Simulation summary

DFT (PBEsol) predicts that CsC (space group P-62m, #189) (remark: without LO-TO splitting) has a highest optical phonon frequency at Γ of 1836 1/cm.

hybrid DFT (HSE06) gives GaAl3N3As (space group P3m1) (-0.8% biaxial strain in the (0001) plane) (remark: without LO-TO splitting) a highest optical phonon frequency at Γ of 736 1/cm.

DFT (r2SCAN) gives ordered Ba0.5Sr0.5SeO4 (space group R-3, #148) (remark: without LO-TO splitting) a highest optical phonon frequency at Γ of 894 1/cm.

rVV10 predicts that GeTe (germanium monotelluride) (space group Cmcm, #63) (remark: without LO-TO splitting) has a highest optical phonon frequency at Γ of 232 1/cm. In the lab, GeTe (rhombohedral ferroelectric, R3m) shows a highest zone-centre phonon of 127 cm⁻¹ (Raman scattering).

DFT (PBEsol) gives NbW2Mo9 (space group Immm, #71) (-0.75% isotropic strain within the (010) plane) (remark: without LO-TO splitting) a highest optical phonon frequency at Γ of 272 1/cm.

hybrid DFT (HSE06) predicts that BaLaCu2Bi2 (space group P-3m1) (remark: without LO-TO splitting) has a highest optical phonon frequency at Γ of 160 1/cm.

PET-OMat-S (machine-learned potential) gives SrMgPdGe2 (space group I-4m2) (+3% shear strain between [100] and [001]) (remark: without LO-TO splitting) a highest optical phonon frequency at Γ of 271 1/cm.

hybrid DFT (HSE06) predicts that CaMgZn2In (space group I-4m2, #119) (remark: without LO-TO splitting) has a highest optical phonon frequency at Γ of 225 1/cm.

optPBE-vdW predicts that Ca2ScBiO6 (space group R-3) (remark: without LO-TO splitting) has a highest optical phonon frequency at Γ of 643 1/cm.

HSE12 gives Nb2Pt (space group I4/mcm, #140) (remark: without LO-TO splitting) a highest optical phonon frequency at Γ of 278 1/cm.

BEEF-vdW predicts that WMo2Cr (space group F-43m, #216) (-2.25% isotropic strain within the (001) plane) (remark: without LO-TO splitting) has a highest optical phonon frequency at Γ of 276 1/cm.

MACE-MPA-0 (machine-learned potential) predicts that TiZrCGe (space group P-6m2, #187) (remark: without LO-TO splitting) has a highest optical phonon frequency at Γ of 507 1/cm.

MACE-MPA-0+D3(BJ) (machine-learned potential) gives ordered MoS0.5SeTe0.5 (space group R3m, #160) (+2.4% isotropic strain within the (0001) plane) (remark: without LO-TO splitting) a highest optical phonon frequency at Γ of 386 1/cm.

DFT (PBEsol) gives ordered Mg0.5Cd0.5Se0.75Te0.25 (space group Cm, #8) (remark: without LO-TO splitting) a highest optical phonon frequency at Γ of 248 1/cm.

DFT (r2SCAN) predicts that SrMg2In2 (space group I4/mmm, #139) (remark: without LO-TO splitting) has a highest optical phonon frequency at Γ of 290 1/cm.

SevenNet-l3i5 (machine-learned potential) gives GaAl3BAs5 (space group R3m, #160) (remark: without LO-TO splitting) a highest optical phonon frequency at Γ of 581 1/cm.